Simulation summary

According to PET-OMat-S (machine-learned potential), tetragonal KYCr₂O₆ (P4/mmm, No. 123) has a volume of 11.3 Å³/atom.

According to rigid-ion Morse (force field), bridgmanite (MgSiO₃) (Pnma, No. 62) (at 2.5 GPa) has a volume of 8.6 Å³/atom. Experimentally, MgSiO3 (Pnma) at ambient pressure has a volume of 8.12 Å³/atom (diffraction).

According to optB88-vdW, orthorhombic BaTiO₃ (Amm2, No. 38) has a volume of 13.3 Å³/atom. Experiment gives BaTiO3 (Amm2) a volume of 12.85 Å³/atom (diffraction).

According to DFT (PBEsol), tetragonal NdOBr (P4/nmm, No. 129) (remark: not the ground state) has a volume of 19.5 Å³/atom. In the lab, NdOBr (P4/nmm) shows a volume of 20.49 Å³/atom (diffraction).

At the DFT (PBEsol) level, monoclinic Ag₂GaAlO₄ (C2/m, No. 12) (at 15 GPa) shows a volume of 10.0 Å³/atom.

According to DFT (PBE), hexagonal Ti₆GaBSb (P6̄, No. 174) has a volume of 16.1 Å³/atom.

According to MACE-MPA-0 (machine-learned potential), tetragonal MnNi₃Al₂ (P4/mmm, No. 123) has a volume of 12.2 Å³/atom.

According to DFT (PBE), Zn3P2 (Pn-3m) has a volume of 18.6 Å³/atom. Experiment gives Zn3P2 (P42/nmc) a volume of 18.59 Å³/atom (diffraction).

At the GFN1-xTB (tight binding) level, rhombohedral IrCo₃Si₄ (R3, No. 146) shows a volume of 12.4 Å³/atom.

According to BLYP, orthorhombic Cu₆SnSb (Pmm2, No. 25) (ε_[001] = -1.5%, uniaxial) (remark: doubtful: it relaxed to a cell whose proportions differ from the given one's by over 8%) has a volume of 16.0 Å³/atom.

According to DFT (PBE), trigonal Cu₂AlGaO₄ (P3̄m1, No. 164) has a volume of 10.8 Å³/atom.

At the MACE-MPA-0 (machine-learned potential) level, monoclinic LiSbS₂ (C2/c, No. 15) shows a volume of 21.5 Å³/atom.

At the GFN1-xTB (tight binding) level, face-centered cubic Ag (at 2.5 GPa) shows a volume of 18.5 Å³/atom. Experiment gives Ag (Fm-3m) at ambient pressure a volume of 17.05 Å³/atom (293 K, diffraction).

According to DFT (PBE), Al2PN (P-4m2) (at 2 GPa) has a volume of 14.8 Å³/atom.

According to DFT (PBE), cubic RbAgSe (F4̄3m, No. 216) has a volume of 32.3 Å³/atom.

According to rev-vdW-DF2, trigonal Ge₂As₂Te₅ (P3̄m1, No. 164) (ε_[112̄0] = +0.5%, uniaxial) has a volume of 27.7 Å³/atom.

At the PET-MAD-S 1.6 (machine-learned potential) level, tetragonal In₃PAs₂ (I4̄m2, No. 119) shows a volume of 27.5 Å³/atom.

According to DFT (PBE), monoclinic GeSiN₂O (Cm, No. 8) ((001) biaxial strain, ε = +1.5%) has a volume of 13.5 Å³/atom.

At the DFT-LDA level, h-GaTe shows a volume of 28.7 Å³/atom. When GaTe (C2/m) is measured, the volume is 29.94 Å³/atom (diffraction).

According to MACE-MPA-0 (machine-learned potential), trigonal HfTa₂C₃ (P3̄m1, No. 164) has a volume of 11.5 Å³/atom.

At the r2SCAN+D3(BJ) level, HCl (I4mm) (at 2 GPa) (remark: doubtful) shows a volume of 16.1 Å³/atom. As measured, HCl (Cmc21) at ambient pressure has a volume of 19.77 Å³/atom (diffraction).

According to DFT (PBEsol), monoclinic In₄Ga₂As₃Sb₃ (C2, No. 5) has a volume of 29.1 Å³/atom.

At the PW91 level, rocksalt NaI shows a volume of 34.7 Å³/atom. Measurements on it find a volume of 33.90 Å³/atom (diffraction).

According to PET-OMat-S (machine-learned potential), monoclinic PdNiSi₂ (P2₁/m, No. 11) ((001) biaxial strain, ε = +1.5%) has a volume of 13.9 Å³/atom.

According to DFT (PBE), rhombohedral GaAlO₃ (R3̄, No. 148) has a volume of 9.4 Å³/atom.

At the SevenNet-0 (machine-learned potential) level, CaBaS2 (R-3m) shows a volume of 28.2 Å³/atom.

According to DFT (PBE), NiO (P63/mmc) has a volume of 9.3 Å³/atom. In the lab, NiO (Fm-3m) shows a volume of 9.08 Å³/atom (diffraction).

According to DFT (PBE), delta′-Ti₂N has a volume of 12.7 Å³/atom. Experiment gives it a volume of 12.58 Å³/atom (diffraction).

At the PET-OMAD-S (machine-learned potential) level, cubic Pd (Im3̄m, No. 229) shows a volume of 14.7 Å³/atom. As measured, Pd (Fm-3m) has a volume of 14.71 Å³/atom (diffraction).

According to PET-MAD-S 1.6+D3(BJ) (machine-learned potential), hexagonal BiTeCl (P6₃mc, No. 186) has a volume of 32.8 Å³/atom.

At the GFN1-xTB (tight binding) level, rock-salt InN (Fm-3m) shows a volume of 14.3 Å³/atom. When InN (P63mc) is measured, the volume is 15.39 Å³/atom (diffraction).

According to DFT-LDA, WC-type TaC has a volume of 11.1 Å³/atom. Measurements on TaC (Fm-3m) find a volume of 11.04 Å³/atom (diffraction).